Computed values

| Crystal | Symmetry | Case | Method | Remark | Result | experimental value |
|---|---|---|---|---|---|---|
| ordered GaP0.75As0.25 | No. 38 | - | GGA-PBEsol | - | shear sound speed (polycrystalline) 3.358 km s⁻¹; elastic-constant Debye temperature T_D 403.8 K | - |
| TaCrN2 | No. 174 | - | PW91 | - | computed VBM–CBM gap 0.0 eV | - |
| La3TiAl2O9 | No. 65 | - | GGA-PBEsol | - | E_f -3.4 eV atom⁻¹ | - |
| ZnHgSTe | No. 25 | [100]–[001] shear strain: +3% | DFT-LDA | - | strain energy 2.126 meV atom⁻¹; shear stress τ 0.896 GPa | - |
| WSiC2 | No. 156 | at 8 GPa | PET-OMAD-S (machine-learned potential) | - | V/N 11 A^3/atom | - |
| ordered GaP0.5As0.5 | No. 115 | using the In2PAs cell parameters | GGA-PBEsol | doubtful | isotropic shear modulus μ (Hill approximation) 31.97 GPa; Young's modulus (Voigt–Reuss–Hill average) 66.92 GPa; C11 69.77 GPa; C12 -2.38 GPa; C13 6.38 GPa; C33 61.07 GPa | - |
| In4Br7 | No. 166 | - | r²SCAN | - | a-axis lattice constant 7.656 Å; lattice parameter c 47.07 Å; density 4.248 g/cm3; nearest-neighbor distance averaged over all atoms 2.741 Å | a = 7.577, c = 46.577 Å (diffraction) |
| LuNi2B2C | No. 139 | ε_biax = -1.5% in the (001) plane | GGA-PBEsol | - | average DOS within approximately ±0.2 eV of the Fermi level 0.473 states/eV per atom; strain energy 5.452 meV atom⁻¹; ⟨σ_∥⟩ (tension positive) -5.969 GPa | - |
| laurite (RuS2) | - | at 9 GPa | rev-vdW-DF2 | - | V/N 14 A^3/atom | RuS2 (Pa-3) at ambient pressure: volume 14.72 Å³/atom (diffraction) |
| Al3As2Sb | P3m1 | +1.5% shear strain between [11-20] and [1-100] | GW (G0W0 from LDA) | - | computed minimum direct energy gap 1.101 eV | - |
| ordered Al0.5Ga0.5 | No. 123 | at 6 GPa | GGA-PBE | - | lowest optical phonon frequency at Γ (imaginary shown as negative) 151.0 cm⁻¹ | - |
| ordered Ge0.5Si0.5O2 | No. 150 | ε_biax = -1.6% in the (0001) plane | CHGNet 0.3.0 (machine-learned potential) | - | strain energy 1.980 meV atom⁻¹; ⟨σ_∥⟩ (tension positive) -1.206 GPa | - |
| SrC2N2Te2 | No. 15 | - | GGA-PBEsol | - | E_f -0.1 eV atom⁻¹ | - |
| ordered Hf0.25Ti0.75Si | No. 11 | P21/m chemical order, 40% hetero-pairs | MACE-MPA-0 (machine-learned potential) | - | V/N 15 A^3/atom | - |
| HfSn3S7Se | No. 156 | at 3 GPa | HSE06@PBE | - | computed VBM–CBM gap 1.3 eV | - |
| Ti3W2VN6 | No. 38 | at 6 GPa | PET-OMat-S (machine-learned potential) | - | V/N 9 A^3/atom | - |